SevenNet-0 (machine-learned potential) gives 2H-silver cobalt oxide (biaxially strained by +2.25% in the (0001) plane, cell otherwise fixed) a minimum optical phonon frequency ω$_{min}$ at the Γ point (imaginary modes negative) of 39.94 cm-1.
r²SCAN+D3(BJ) predicts that InB3N4 in C2/m has a cell volume per atom of 10.4 A^3/atom.
r²SCAN+rVV10 predicts that AlB3N2Sb2 in P3m1 has a heat of formation of 0.28 eV per atom.
r²SCAN predicts that trigonal Cd$_{2}$PbS$_{2}$Se in P3m1 (remark: doubtful: it includes the strain energy of another functional's geometry) has a heat of formation of -0.63 eV per atom.
GGA-PBE predicts that monoclinic SnSiGe$_{2}$O$_{8}$ in P2/m has a cell volume per atom of 10.0 A^3/atom.
MACE-MPA-0 (machine-learned potential) predicts that PbGeSi2O8 in P3m1 has a minimum optical phonon frequency ω$_{min}$ at the Γ point (imaginary modes negative) of -202.2 cm-1.
Experimentally, AlN (P63mc) has a band gap of 6.3 eV (direct). AM05 predicts that AlN in P63/mmc (started as NiAs type) has a calculated energy gap of 4.61 eV.
In the lab, GaInP2 (alloy, F-43m) shows a band gap of 1.9 eV (295 K). GGA-PBEsol gives trigonal GaInP$_{2}$ in P3m1 a calculated energy gap of 0.52 eV.
SevenNet-0 (machine-learned potential) gives CdHgZnS3 in P3m1 (-3.6% biaxial strain in the (0001) plane, other dimensions held) a minimum optical phonon frequency ω$_{min}$ at the Γ point (imaginary modes negative) of 25.54 cm-1.
SevenNet-0 (machine-learned potential) predicts that tetragonal Mn$_{9}$PtFe$_{2}$ in P4/mmm (-1.5% [100] uniaxial strain) has a cell volume per atom of 11.3 A^3/atom.
Measurements on NaF (Fm-3m) find a band gap of 11.6 eV (NaCl structure). GGA-PBE predicts that rock-salt NaF in Fm-3m has a calculated energy gap of 6.09 eV.
GGA-PBE predicts that monoclinic AlYIn$_{2}$N$_{4}$ in Cm has a cell volume per atom of 15.1 A^3/atom.
HSE06@PBE predicts that rhombohedral NbTaAg$_{2}$O$_{6}$ in R3 (biaxially strained by +2% in the (0001) plane, cell otherwise fixed) has a calculated lowest direct bandgap of 4.021 eV.
GGA-PBEsol gives tetragonal Co$_{2}$FeMn in P4mm (+1% [100] uniaxial strain) (remark: doubtful) an average DOS within approximately ±0.2 eV of the Fermi level of 1.474 states/eV per atom, a ⟨v$_{F}$⟩ of 2.591 10⁵ m/s, a spin polarization P close to the Fermi level of -16.83 %, a maximum spin magnetic moment on a single atom of 1.634 μ_B, an E(ε) − E(0) of 0.901 meV atom⁻¹ and a longitudinal stress in uniaxial tension (+) or compression (−) of 2.919 GPa.
MACE-MPA-0+D3(BJ) (machine-learned potential) gives orthorhombic La$_{4}$N$_{2}$O$_{3}$ in Pnnm an incompressibility of 90 GPa.
PBE+U gives monoclinic ZrCe$_{3}$O$_{8}$ in C2/c a cell volume per atom of 13.4 A^3/atom.
GGA-PBE gives hexagonal NbHfC$_{2}$ in P-6m2 a cell volume per atom of 12.2 A^3/atom.
GGA-PBEsol predicts that orthorhombic AlInSb$_{2}$ in Pmc2$_{1}$ has a heat of formation of -0.08 eV per atom.
PBEsol+D3(BJ) gives rhombohedral gallium(II) sulfide in R3m a CBM effective mass of 0.39 m_e.
SevenNet-0 (machine-learned potential) predicts that rhombohedral bismuth scandate in R3c has a heat of formation of -2.42 eV per atom.
GGA-PBE gives TlAu3O2 in P-3m1 a density of 10.15 g/cm³, a mean nearest-neighbor separation of 2.312 angstrom, a length of lattice vector a of 6.208 angstrom, a lattice parameter c of 4.054 angstrom and an average of the 18 shortest interatomic distances from the Tl site of 3.718 angstrom.
GGA-PBEsol predicts that Ta2AsP in Imm2 has a heat of formation of -0.80 eV per atom.
As measured, Fe3LaB4O12 (R32) has a volume of 10.09 Å³/atom (diffraction). SevenNet-0 (machine-learned potential) predicts that rhombohedral Fe$_{3}$LaB$_{4}$O$_{12}$ in R32 (remark: not the ground state) has a cell volume per atom of 10.6 A^3/atom.
LDA gives cubic Hg$_{3}$CdSe$_{4}$ in P-43m (biaxially strained by -1.5% in the (001) plane, cell otherwise fixed) an E(ε) − E(0) of 4.904 meV atom⁻¹ and an average in-plane stress (tensile positive) of -1.928 GPa.
WC predicts that rhombohedral FeRuTi$_{2}$O$_{6}$ in R3 has a cell volume per atom of 10.2 A^3/atom.
LDA gives cubic InV$_{2}$O$_{4}$ in Fd-3m (keeping the V$_{2}$AlO$_{4}$ lattice) a mean nearest-neighbor separation of 1.915 angstrom and an average of the 4 shortest interatomic distances from the In site of 1.915 angstrom.
r²SCAN predicts that orthorhombic Ni$_{3}$PdCo$_{2}$Ru$_{2}$ in Pmm2 has an average DOS within approximately ±0.2 eV of the Fermi level of 0.836 states/eV per atom, a spin polarization P close to the Fermi level of -31.82 % and a maximum spin magnetic moment on a single atom of 2.036 μ_B.
PW91 predicts that a sheet of Nb3S4Se2 (remark: doubtful) has an electron work function of 5.97 eV.
GGA-PBEsol gives monoclinic SnRu$_{2}$SeS$_{2}$ in Pc a calculated energy gap of 0.00 eV.
SevenNet-l3i5 (machine-learned potential) gives T2-W$_{5}$B$_{2}$Si a modulus of rigidity (Hill average) of 101.0 GPa, a VRH Young's modulus of 275.2 GPa, a second-order elastic constant C$_{11}$ of 439.7 GPa, a second-order elastic constant C$_{12}$ of 255.3 GPa, a second-order elastic constant C$_{13}$ of 294.6 GPa and a second-order elastic constant C$_{33}$ of 429.3 GPa.
MACE-MPA-0+D3(BJ) (machine-learned potential) gives cubic BST50 in Fm-3m a heat of formation of -3.35 eV per atom.
PET-MAD-S 1.6 (machine-learned potential) gives Al4NP3 in R3m a cell volume per atom of 17.8 A^3/atom.